tetragonal Hf2Au (space group I4/mmm, no. 139), +4.5% (001) biaxial strain, out-of-plane dimension fixed by PBE -> density of states within about 0.2 eV of the Fermi level 0.468 states/eV per atom, mean Fermi velocity 3.948 10⁵ m/s, mean in-plane stress, positive in tension 10.77 GPa
rhombohedral AuCuO2 (space group R-3m, no. 166) by PBEsol+SOC -> density of states within about 0.2 eV of the Fermi level 0.509 states/eV per atom, mean Fermi velocity 2.967 10⁵ m/s
cubic In3Au (space group Fm-3m, no. 225), using the In3Ga cell parameters by LDA -> density of states within about 0.2 eV of the Fermi level 0.402 states/eV per atom
β′-CuZn, (110)-plane biaxial strain: -2.4% by PBE -> density of states within about 0.2 eV of the Fermi level 0.248 states/eV per atom, mean Fermi velocity 13.02 10⁵ m/s, energy relative to the unstrained cell 10.82 meV/atom, mean in-plane stress, positive in tension -6.063 GPa
NbMo2 (space group P-3m1), on the lattice of WMo2 by LDA -> density of states within about 0.2 eV of the Fermi level 0.512 states/eV per atom, mean Fermi velocity 8.395 10⁵ m/s
In5N2As3 (space group R3m), +1.6% uniaxial strain along [0001], other dimensions held by PBEsol -> density of states within about 0.2 eV of the Fermi level 0.164 states/eV per atom, energy relative to the unstrained cell 2.525 meV/atom, uniaxial stress, positive in tension 2.126 GPa
zinc-blende TaC by PBE -> density of states within about 0.2 eV of the Fermi level 0.359 states/eV per atom, mean Fermi velocity 6.943 10⁵ m/s, shear modulus (Hill average) 78.87 GPa, Young's modulus (Hill average) 212.4 GPa [experiment: TaC (B1, Fm-3m): shear modulus 220 GPa (300 K); TaC (Fm-3m): Young's modulus 560 GPa]
hexagonal LaGa2 (space group P6/mmm, no. 191) by PBEsol+SOC -> density of states within about 0.2 eV of the Fermi level 0.563 states/eV per atom, mean Fermi velocity 4.488 10⁵ m/s
hexagonal WHfS2Te2 (space group P-6m2, no. 187), (0001)-plane biaxial strain: +0.5% by rev-vdW-DF2 -> density of states within about 0.2 eV of the Fermi level 0.471 states/eV per atom
BaCuRuAs2 (space group I-4m2), +0.5% biaxial strain in the (001) plane by r2SCAN -> density of states within about 0.2 eV of the Fermi level 0.660 states/eV per atom, energy relative to the unstrained cell 0.291 meV/atom, mean in-plane stress, positive in tension 0.564 GPa
tetragonal Sr2CeWS6 (space group P4/mmm, no. 123), P = 8 GPa by PBE (remark: doubtful) -> density of states within about 0.2 eV of the Fermi level 0.384 states/eV per atom, largest spin moment on one atom 0.000 μB
tetragonal MoRuN (space group I-4m2, no. 119) by PBE -> density of states within about 0.2 eV of the Fermi level 0.818 states/eV per atom
orthorhombic Hf2Ti3SiCN3 (space group Imm2, no. 44) by PBE -> density of states within about 0.2 eV of the Fermi level 0.430 states/eV per atom
rhombohedral CuAlTe2 (space group R3m, no. 160) by PBEsol -> density of states within about 0.2 eV of the Fermi level 0.100 states/eV per atom
monoclinic Co2Ag2In3Al3 (space group Pm, no. 6), -4.5% (001) biaxial strain, out-of-plane dimension fixed by PBEsol (remark: doubtful) -> density of states within about 0.2 eV of the Fermi level 0.302 states/eV per atom, energy relative to the unstrained cell 62.38 meV/atom
PdCuPtSn (space group F-43m) by PBE -> density of states within about 0.2 eV of the Fermi level 0.414 states/eV per atom, mean Fermi velocity 8.467 10⁵ m/s
γ-Ni by r2SCAN -> density of states within about 0.2 eV of the Fermi level 1.224 states/eV per atom, mean Fermi velocity 3.556 10⁵ m/s, spin polarisation near the Fermi level -77.11 %, shear modulus (Hill average) 108.8 GPa, Young's modulus (Hill average) 279.7 GPa, elastic constant C11 309.8 GPa [experiment: shear modulus 76 GPa (fcc), Young's modulus 214 GPa (fcc), C11 248.1 GPa (single crystal, 300 K)]
alpha-Ta2C (space group P-3m1, no. 164) by PBEsol -> density of states within about 0.2 eV of the Fermi level 0.233 states/eV per atom, mean Fermi velocity 4.417 10⁵ m/s, Drude plasma energy (mean over directions) 3.580 eV, Drude plasma energy (in the basal plane) 3.450 eV, Drude plasma energy (along c) 3.827 eV, resistivity times mean free path, ρλ (mean over directions) 22.69 10⁻¹⁶ Ω m²
tetragonal SrPbTi2S6 (space group P4/mmm, no. 123) by PBEsol -> density of states within about 0.2 eV of the Fermi level 0.289 states/eV per atom
tetragonal Fe2Pt2Ni (space group I4mm, no. 107) by PBEsol (remark: doubtful) -> density of states within about 0.2 eV of the Fermi level 0.946 states/eV per atom
hexagonal TaReS4 (space group P-6m2, no. 187) by optB88-vdW -> density of states within about 0.2 eV of the Fermi level 0.715 states/eV per atom, shear modulus (Hill average) 25.82 GPa, Young's modulus (Hill average) 67.64 GPa, elastic constant C11 162.5 GPa, elastic constant C12 98.21 GPa, elastic constant C13 6.48 GPa
LiRu3S6 (space group P-3m1) by RPBE -> density of states within about 0.2 eV of the Fermi level 1.113 states/eV per atom, spin polarisation near the Fermi level -8.21 %, largest spin moment on one atom 0.332 μB
ZrWS4 (space group P-6m2) by r2SCAN (remark: doubtful) -> density of states within about 0.2 eV of the Fermi level 0.166 states/eV per atom
trigonal In2Al2N3Sb (space group P3m1, no. 156), P = 0.5 GPa by r2SCAN+D3(BJ) -> density of states within about 0.2 eV of the Fermi level 0.123 states/eV per atom